When unstrained WC (P-6m2) is measured, the band gap is 0 eV (a metal, no gap). Within r2SCAN meta-GGA, WC in R3m (-1.2% (0001) biaxial strain) is found to have a computed band gap E_g of 0.00 eV. GeBiSb₃S₇ in P3m1 (P = 2 GPa) was studied in DFT-LDA, where its atomic volume equals 21.6 Å³ per atom. SnGeSi₂O₈ in Immm ([100] axis strained uniaxially by -2%) was studied in DFT (PBEsol), where its average electron effective mass equals 0.32 m_e. TaNb₂CN₂ in P6̄m2 was studied in MACE-MPA-0 (machine-learned potential), where its G_Hill equals 115.7 GPa, its Young's modulus E in the Hill approximation equals 310.5 GPa, its elastic constant C11 equals 531.8 GPa, its elastic constant C12 equals 251.2 GPa, its elastic constant C13 equals 204.2 GPa and its elastic constant C33 equals 559.8 GPa. SrI₂ in Fm3̄m (+3% biaxial strain in (001), no Poisson relaxation) was studied in r2SCAN meta-GGA, where its computed minimum direct energy gap equals 3.539 eV. Ti₄NbN₅ in R3̄m ([0001] axis strained uniaxially by -1.6%) was studied in DFT (PBEsol), where its unit-cell edge length a equals 3.004 Å, its c-axis length equals 36.39 Å, its theoretical density equals 6.208 g/cc, its mean nearest-neighbor separation equals 2.105 Å, its shortest center-to-vertex distance in the Nb coordination polyhedron equals 2.180 Å and its longest Nb bond length in the first coordination shell equals 2.180 Å. Within DFT (PBEsol), Hg₂SSe in P4̄m2 ([001] axis strained uniaxially by +0.5%) is found to have an atomic volume of 27.2 Å³ per atom. MgGe₂ZrO₅ in P3m1 (+0.75% (0001) biaxial strain) was studied in r2SCAN+rVV10, where its perpendicular strain ε_⊥ along the (0001) normal equals -0.881 %. Within rev-vdW-DF2, SnPbSTe in R3m is found to have an atomic volume of 29.1 Å³ per atom. W₃VO₈ in C2/m was studied in DFT-LDA, where its density of states within about 0.4 eV of the Fermi energy equals 0.436 states/eV per atom. Within rSCAN, Nb₂Ti₆Si₇Ge in Pmmm (P = 4 GPa) is found to have a density of states within about 0.4 eV of the Fermi energy of 0.543 states/eV per atom. Ag₂CuSn in P3m1 (P = 7.5 GPa) was studied in DFT (PBEsol), where its density of states within about 0.2 eV of the Fermi energy equals 0.323 states/eV per atom. Within RPBE, BaAuFeAs2 in F222 is found to have a density of states within about 0.4 eV of the Fermi energy of 0.412 states/eV per atom and a largest on-site spin moment of 3.029 μ_B. Within rev-vdW-DF2, NbCuCoAg in Pmmm is found to have a density of states within about 0.2 eV of the Fermi energy of 0.868 states/eV per atom and a mean Fermi velocity ⟨v_F⟩ of 3.496 10⁵ m/s. NbAl in R3̄m was studied in r2SCAN meta-GGA, where its density of states within about 0.2 eV of the Fermi energy equals 0.668 states/eV per atom. As measured, TiO2 (P42/mnm) has a volume of 10.41 Å³/atom (diffraction). Within SevenNet-0 (machine-learned potential), TiO2 in P3121 is found to have an atomic volume of 19.2 Å³ per atom.